compound  space group  case  functional  remark  result  experiment
rhombohedral S6ScY3  R-3, #148  -  r2SCAN+rVV10  -  κ_lat along the a axis at 300 K from the phonon Boltzmann equation in r2SCAN 5.42 W m-1 K-1; lattice thermal conductivity along the b axis at 300 K (BTE, r2SCAN) 5.42 W m-1 K-1; κ_L,c(300 K) from DFT (r2SCAN) + phonon BTE 4.46 W m-1 K-1; mean free path above which phonons carry half of the heat at 300 K (Boltzmann transport, r²SCAN) 93.7 nm; isotopically pure average lattice thermal conductivity at 300 K (r2SCAN, BTE) 5.11 W m-1 K-1; r2SCAN BTE 4ph share of heat-carrying phonon scattering at T = 300 K 4.4 %  -
YSe2  Immm  (011) surface  r2SCAN+rVV10  -  ionisation energy 5.81 eV  -
rhombohedral Li4NbO12Ta3  R3, #146  -  r2SCANh  -  calculated electronic band gap E_g with SOC included 4.98 eV; mass density 6.80 g cm⁻³; energy relative to the most stable decomposition products 1 meV per atom  LiNb0.25Ta0.75O3 (alloy, R3c): band gap 4.18 eV (diffuse reflectance)
orthorhombic Cr2O4Si  Fddd, #70  -  r2SCAN+U  -  mass density 4.23 g cm⁻³; energy relative to the most stable decomposition products 90 meV per atom  -
orthorhombic GeKNaO3  Pna21, #33  -  HSE  -  calculated band-gap energy 5.01 eV  -
braunite (Mn7O12Si)  -  -  r2SCAN+U  -  stabilisation energy of non-collinear magnetic order with respect to the lowest-energy collinear order 0.0 meV per magnetic atom; non-collinear energy gain ΔE at fixed cell and atomic positions 0.0 meV per magnetic atom; E(lowest coplanar or collinear) − E(noncoplanar) 0.0 meV per magnetic atom; stabilization energy of the most stable spin configuration found, collinear or not, relative to the trial's own configuration 0.0 meV per magnetic atom; net moment per magnetic atom from an unconstrained noncollinear calculation 4.14 μ_B; net magnetization μ₀M with unconstrained spin directions 1.61 T  -
rhombohedral Li3MgZn(11-20) slab  R3m, #160  -  r²SCAN  perhaps lowered by a distortion  surface formation energy 0.66 J/m²  -
monoclinic Ge3O8Sr2  C2/m, #12  -  BSE on r2SCAN  -  linear dichroism in O K-edge XAS 2.28 Mb; redshift of the first oxygen K-edge peak from the conduction band onset by the Bethe-Salpeter equation -0.6 eV  -